{"compound": "monoclinic Mg₂N₄SiSn", "space_group": "Pm, no. 6", "system": "m/n superlattice, m = 2, n = 2", "method": "AK13", "remark": "doubtful", "hole effective mass mh* harmonically averaged over directions [m₀]": 1.317}
{"compound": "trigonal Ag₂Cd₂LaP₄Sc", "space_group": "P3m1, no. 156", "system": "m/n superlattice, m = 2, n = 2", "method": "PBEsol0", "theoretical bandgap [eV]": 1.67}
{"compound": "trigonal MoSe₂Te₂V", "space_group": "P3m1, no. 156", "method": "HSE", "total magnetic moment per atom [μB per atom]": 0.17}
{"compound": "Fe2Ni5Pd5", "space_group": "Pmma", "system": "2 + 2 superlattice", "method": "r²SCAN", "formation energy per atom [eV/atom]": -0.08}
{"compound": "A15 SnV₃", "method": "GGA-PBEsol", "average volume per atom [Å³ per atom]": 14.7, "experiment": "volume 15.35 Å³/atom (diffraction)"}
{"compound": "trigonal AsMnTe₂", "space_group": "P3̄m1, no. 164", "system": "m/n superlattice, m = 3, n = 3", "method": "GGA-PBEsol", "DOS within ~0.4 eV of EF [states/eV per atom]": 0.630, "spin polarisation near the Fermi level [%]": -20.14, "maximum atom-resolved spin moment [Bohr magnetons]": 3.945}
{"compound": "trigonal LiNaS₄Sc₂", "space_group": "P3m1, no. 156", "system": "m/n superlattice, m = 3, n = 3", "method": "AM05", "hole effective mass mh* harmonically averaged over directions [m₀]": 0.515}
{"compound": "monoclinic AgCuO₃", "space_group": "P2, no. 3", "system": "m/n superlattice, m = 2, n = 2", "method": "r²SCAN", "average distance d_avg from Ag to the 4 nearest atoms [Å]": 2.020, "average distance d_avg from Cu to the 4 nearest atoms [Å]": 1.852}
{"compound": "SrCaGe2O6", "space_group": "P4/mmm", "system": "1 + 1 superlattice", "method": "HSE", "average volume per atom [Å³ per atom]": 10.7}
{"compound": "zinc-blende BiGa", "method": "PBEsol+D3(BJ)", "DOS within ~0.4 eV of EF [states/eV per atom]": 0.124}
{"compound": "Co4Fe", "space_group": "R-3m", "method": "r²SCAN", "total magnetic moment per atom [μB per atom]": 2.00, "experiment": "Fe0.2Co0.8 (alloy): saturation moment per atom 1.95 μB"}
{"compound": "tetragonal CuS₂Sc", "space_group": "I4̄2d, no. 122", "method": "WC", "theoretical bandgap [eV]": 1.13, "experiment": "CuS2Sc (P3m1): band gap 1.8 eV (optical absorption)"}
{"compound": "monoclinic GeRu₄Si", "space_group": "P2₁/c, no. 14", "system": "m/n superlattice, m = 2, n = 2", "method": "r²SCAN", "volumetric mass density [g/cc]": 10.46, "average nearest-neighbor distance [Å]": 2.444, "lattice parameter a [Å]": 8.106, "unit-cell parameter b [Å]": 7.463, "cell parameter along the c axis [Å]": 5.303, "lattice parameter β (conventional cell) [degrees]": 90.00}
{"compound": "rhombohedral BaCa₂Cd₂Zn₂", "space_group": "R3̄m, no. 166", "method": "PET-MAD-S 1.6 (machine-learned potential)", "C44 [GPa]": 14.37, "highest zone-center phonon frequency of the computed cell [cm^-1]": 167.0, "ν (Hill average)": 0.320, "longitudinal wave speed cL in a polycrystal [km/s]": 3.148, "transverse sound velocity vt of the polycrystalline aggregate [km/s]": 1.618, "Debye temperature (elastic) [K]": 173.2}
{"compound": "hexagonal AuCeGe", "space_group": "P6₃mc, no. 186", "method": "PET-OMat-S (machine-learned potential)", "formation energy per atom [eV/atom]": -0.76}
{"compound": "tetragonal CrNi₄", "space_group": "I4/m, no. 87", "method": "LDA", "remark": "doubtful: it includes the strain energy of another functional's geometry", "formation energy per atom [eV/atom]": -0.05}
{"compound": "CsKV2N4", "space_group": "F-43m", "method": "r²SCAN", "remark": "doubtful", "hole effective mass mh* harmonically averaged over directions [m₀]": 0.286}
{"compound": "orthorhombic Cr₂Rh₃Ru₃Zn₄", "space_group": "Pmmm, no. 47", "system": "m/n superlattice, m = 2, n = 2", "method": "GGA-PBEsol", "average volume per atom [Å³ per atom]": 13.0}
{"compound": "tetragonal CaGeNRh", "space_group": "P4/nmm, no. 129", "method": "HISS", "DOS within ~0.4 eV of EF [states/eV per atom]": 0.164}
{"compound": "trigonal C₂CrMoNbTa", "space_group": "P3m1, no. 156", "system": "m/n superlattice, m = 2, n = 2", "method": "r²SCAN", "volumetric mass density [g/cc]": 9.831, "average nearest-neighbor distance [Å]": 2.098, "lattice parameter a [Å]": 3.057, "cell parameter along the c axis [Å]": 18.61, "average distance d_avg from Mo to the 3 nearest atoms [Å]": 2.114, "average distance d_avg from Cr to the 3 nearest atoms [Å]": 2.010}
{"compound": "cubic NiPtTi₆", "space_group": "Pm3̄, no. 200", "system": "m/n superlattice, m = 1, n = 1", "method": "EAM (force field)", "bulk modulus B0 [GPa]": 119}
{"compound": "trigonal AgAuFrKTe₂", "space_group": "P3m1, no. 156", "system": "m/n superlattice, m = 1, n = 1", "method": "GGA-PBEsol", "bulk modulus B0 [GPa]": 29}
{"compound": "Rb2Pb2AsBi", "space_group": "P3m1", "method": "TM", "average volume per atom [Å³ per atom]": 37.9}
{"compound": "Nb6CoRh", "space_group": "P-4m2", "system": "2 + 2 superlattice", "method": "GGA-PBEsol", "formation energy per atom [eV/atom]": -0.17}
{"compound": "V3Mo3RhGa", "space_group": "R-3", "system": "2 + 2 superlattice", "method": "TM", "formation energy per atom [eV/atom]": -0.20}
{"compound": "Cu2ScAlO4", "space_group": "R-3m", "system": "1 + 1 superlattice", "method": "MS2", "median photon energy hν for optical transitions [eV]": 4.924}
{"compound": "orthorhombic AlGaHf₂In₂Ti₂", "space_group": "Pmm2, no. 25", "system": "m/n superlattice, m = 1, n = 1", "method": "PET-OMat-S (machine-learned potential)", "average volume per atom [Å³ per atom]": 18.9}
{"compound": "orthorhombic N₂NbTa", "space_group": "Pmma, no. 51", "system": "m/n superlattice, m = 3, n = 3", "method": "r²SCAN", "formation energy per atom [eV/atom]": -1.28}
{"compound": "monoclinic B₂TiV", "space_group": "P2₁/c, no. 14", "system": "m/n superlattice, m = 2, n = 2", "method": "r²SCAN", "average distance d_avg from Ti to the 7 nearest atoms [Å]": 2.328, "average distance d_avg from V to the 7 nearest atoms [Å]": 2.308}
{"compound": "HfTaMn2", "space_group": "P4/mmm", "method": "r²SCAN", "formation energy per atom [eV/atom]": -0.06}
{"compound": "tetragonal Al₂MnPd", "space_group": "P4/mmm, no. 123", "method": "MACE-MPA-0 (machine-learned potential)", "remark": "doubtful: it relaxed to a cell whose proportions differ from the given one's by over 8%", "bulk modulus B0 [GPa]": 112}
{"compound": "Fe6ScAlN", "space_group": "P4mm", "system": "1 + 1 superlattice", "method": "HSE", "total magnetic moment per atom [μB per atom]": 1.28}